Calculated properties

orthorhombic ZnGeN2 (space group Pna21) by PET-OMat-S (machine-learned potential) → volume per atom 12 Å3/atom; vs experiment: volume = 11.40 Å³/atom (diffraction)
GaAl₂NAs₂ (space group P3m1) by PET-MAD-S 1.6 (machine-learned potential) → second-order elastic constant C44 40.61 GPa, isotropic Poisson ratio (VRH) 0.300, empirically estimated Vickers hardness 6.268 GPa, polycrystalline P-wave velocity 5.805 km s⁻¹, speed of sound (shear waves, polycrystal) 3.102 km s⁻¹, θD from the mean sound velocity 390.4 K
γ-MoC (space group P-6m2) by DFT (PBEsol) (remark: without LO-TO splitting) → highest phonon wavenumber at q = 0 (without LO–TO splitting) 614 cm⁻¹
Mg7PbSe6Te2 (space group Amm2) by r2SCAN meta-GGA → directionally averaged hole effective mass (harmonic mean) 1.958 m_e
ZrSi₃O₈ (space group P2/m) by r2SCAN0 → calculated Eg^dir 4.053 eV
MgSiO₃ (space group Cm), +1.5% biaxial strain in the (100) plane by HSE06@PBE → calculated energy gap 3.7 eV; vs experiment: unstrained MgSiO3 (enstatite, Pbca): band gap = 8.8 eV (300 K, normal-incidence specular reflectance)
AgAl3 (space group Pm-3m), on the lattice of CuAl3 by DFT (PBE) (remark: without LO-TO splitting) → highest phonon wavenumber at q = 0 (without LO–TO splitting) 332 cm⁻¹
SiO₂ (space group Imma), +0.8% biaxial strain in the (100) plane by Tersoff (force field) → strain energy Es 0.928 meV/atom, average of the two in-plane principal stresses (tension taken as positive) 0.961 GPa
NiAs-type AlP (space group P6₃/mmc) by PBE+D3(BJ) → N(EF) 0.163 states/eV per atom, mean Fermi velocity ⟨vF⟩ 5.945 10⁵ m/s, energy difference ΔE with respect to the wurtzite phase 166.9 meV/atom
TaVCN (space group P3m1) by DFT (PBEsol) → electronic density of states near the Fermi level (within about 0.2 eV) 0.652 states/eV per atom, mean Fermi velocity ⟨vF⟩ 2.921 10⁵ m/s, Voigt–Reuss–Hill shear modulus 196.4 GPa, Hill-averaged Young's modulus 489.7 GPa, second-order elastic constant C11 572.5 GPa, second-order elastic constant C12 205.7 GPa
TeBr2 (space group P42/mnm), at 2 GPa by DFT-LDA → directionally averaged hole effective mass (harmonic mean) 0.337 m_e
AlF3 (space group Pm-3m), -3% biaxial strain in the (001) plane, other dimensions held by DFT (PBEsol) → mean nearest-neighbour distance 1.772 Å, smallest first-neighbour distance of fluorine 1.759 Å, longest center-to-vertex distance in the F coordination polyhedron 1.813 Å
ZrI4 (space group P2/c), +1.2% uniaxial strain along [100] by DFT-LDA → calculated Eg^dir 1.674 eV
MgCdSn2O6 (space group R3), +1.8% shear strain between [11-20] and [0001] by DFT (PBE) → mean nearest-neighbour distance 2.092 Å, smallest first-neighbour distance of tin 2.066 Å, longest center-to-vertex distance in the Sn coordination polyhedron 2.158 Å
MoSeTe (space group R3m) by PBE+D3(BJ) → a-axis length 3.390 Å, c-axis length 19.68 Å, D_calc 7.697 g/cc, mean nearest-neighbour distance 2.594 Å
MgPb₃ (space group P-6m2) by RPBE → incompressibility 32 GPa
AlB₂N₃ (space group Imm2), +1.5% shear strain between [010] and [001] by DFT (PBE) → strain energy Es 1.469 meV/atom, shear component of the stress tensor 4.256 GPa
GaAlB₂N₄ (space group Amm2), +2% uniaxial strain along [100] by r2SCAN meta-GGA → directionally averaged hole effective mass (harmonic mean) 0.611 m_e, strain energy Es 4.764 meV/atom, uniaxial stress (+ tensile, − compressive) 9.311 GPa
fcc Au by DFT (PBE) → second-order elastic constant C44 26.24 GPa, isotropic Poisson ratio (VRH) 0.437, polycrystalline P-wave velocity 3.003 km s⁻¹, speed of sound (shear waves, polycrystal) 1.004 km s⁻¹, θD from the mean sound velocity 129.9 K; vs experiment: C44 = 42 GPa (fcc), Poisson's ratio = 0.42 (hard drawn), longitudinal speed of sound = 3240 m/s (293 K, hard-drawn), transverse speed of sound = 1.19 km/s (polycrystal), Debye temperature = 164 K (calorimetric)
TlMnF3 (space group Pm-3m), +2.25% uniaxial strain along [001], other dimensions held by r2SCANh → largest on-site spin moment 4.616 μ_B; vs experiment: unstrained TlMnF3 (cubic perovskite, Pm-3m): ordered moment = 4.9 μB (for Mn, 4.2 K, neutron diffraction)
Ga₃PSb₂ (space group I4/mmm) by DFT-LDA → electronic density of states near the Fermi level (within about 0.2 eV) 0.485 states/eV per atom
ordered AlAs₀.₇₅P₀.₂₅ (space group P3m1) by HSE06@PBE → calculated Eg^dir 2.549 eV
GaAl₂B₃P₆ (space group P3m1) by DFT (PBEsol) (remark: doubtful: the gap is so narrow that the bands may be inverted) → directionally averaged hole effective mass (harmonic mean) 0.370 m_e
CaMgNH (space group I-4m2), on the lattice of CaMgNF by r2SCAN meta-GGA → CBM effective mass 0.45 m_e
ordered GaP₀.₇₅As₀.₂₅ (space group P-4m2), -2.4% biaxial strain in the (001) plane by GW (G0W0@PBEsol) → calculated energy gap 1.6 eV; vs experiment: GaP0.75As0.25 (alloy, F-43m): band gap = 2.12 eV (300 K, indirect, single-crystal epitaxial film, optical measurement)
BaSrTi₂O₆ (space group Pm), +0.8% biaxial strain in the (100) plane by TPSS → directionally averaged hole effective mass (harmonic mean) 1.162 m_e
ordered Ge₀.₅Si₀.₅N (space group P3m1) by r2SCAN+D3(BJ) → calculated energy gap 1.7 eV
ThS₂ (space group Pnma), on the lattice of ThSe2 by HSE06 hybrid DFT → calculated Eg^dir 2.511 eV
LuAuSn (space group P6₃mc), at 3 GPa by MACE-MPA-0 (machine-learned potential) → volume per atom 22 Å3/atom; vs experiment: LuAuSn (F-43m) at ambient pressure: volume = 23.58 Å³/atom (diffraction)
Co₃Cu₂ (space group P-3m1) by DFT-LDA → electronic density of states near the Fermi level (within about 0.2 eV) 0.692 states/eV per atom, spin polarization around the Fermi energy -49.88 %, largest on-site spin moment 1.624 μ_B
NaLuZr2O6 (space group Fm-3m) by MACE-MPA-0 (machine-learned potential) → volume per atom 14 Å3/atom
orthorhombic LaBO₃, at 6 GPa by DFT (PBEsol) → longest center-to-vertex distance in the B coordination polyhedron 1.373 Å, volumetric strain -4.988 %